DFT results

- B2 cobalt aluminide (Pm-3m, no. 221), in the CoFe lattice: GGA-PBEsol net moment 0.00 μB/atom
- AlBNP (P-6m2, no. 187), biaxially strained by +2% in the (0001) plane: HSE06@PBE theoretical band gap 0.49 eV
- Ge2ZrTiO6 (Pmm2, no. 25): DFT-LDA (remark: doubtful: it includes the strain energy of another functional's geometry) energy of formation -2.51 eV/atom
- GeSe, sheet, +3.2% biaxial strain in its plane: DFT-LDA ionization energy 4.90 eV
- rhombohedral aluminum carbide: GGA-PBE theoretical band gap 1.32 eV; vs expt.: band gap = 2.3 eV (single crystal, optical absorption)
- Hf2ZrC2N (P3m1, no. 156), biaxially strained by +1.2% in the (0001) plane: DFT-LDA theoretical band gap 0.00 eV
- KZn2BO3Cl2 (R32, no. 155), biaxially strained by +1.6% in the (0001) plane: HSE06@PBE theoretical band gap 5.71 eV; vs expt.: unstrained KZn2BO3Cl2 (R32): optical gap = 6.42 eV (UV absorption edge)
- antiperovskite Fe2Ni2N (P4/mmm, no. 123): MACE-MPA-0 (machine-learned potential) (remark: without LO-TO splitting) top optical phonon 495 cm-1
- HfSn3S8 (R-3m, no. 166), biaxially strained by +1.5% in the (0001) plane: GGA-PBEsol (remark: doubtful) hole mass (harmonic mean over directions) 0.496 m_e
- Sn2GeSiO8 (Pmmm): MACE-MPA-0 (machine-learned potential) volume 10.8 Å³/atom
- lutetium niobate (P-4m2, no. 115): GGA-PBEsol energy of formation -3.16 eV/atom
- gallium phosphate (I-4, no. 82): r²SCAN theoretical band gap 5.53 eV; vs expt.: GaPO4 (P3121): band gap = 7.1 eV
- Sr5Al9 (R-3m, no. 166), biaxially strained by +2% in the (0001) plane: GGA-PBE volume 26.2 Å³/atom; vs expt.: unstrained Sr5Al9 (R-3m): volume = 25.47 Å³/atom (diffraction)
- CuGaC (F-43m, no. 216): GGA-PBEsol energy of formation 0.75 eV/atom
- cuprous chromite (C2/m, no. 12), [001] axis strained by +2.4%, remaining dimensions unchanged: r²SCAN largest spin moment on one atom 2.814 μB; vs expt.: CuCrO2 (R-3m): ordered moment = 2.8 μB (for Cr, give or take 0.2, the largest moment of an elliptical helix, at 5 K, by neutron diffraction, on a single crystal)
- W2SeTe3 (P-3m1, no. 164), P = 2 GPa: r2SCAN+D3(BJ) theoretical smallest direct gap 0.625 eV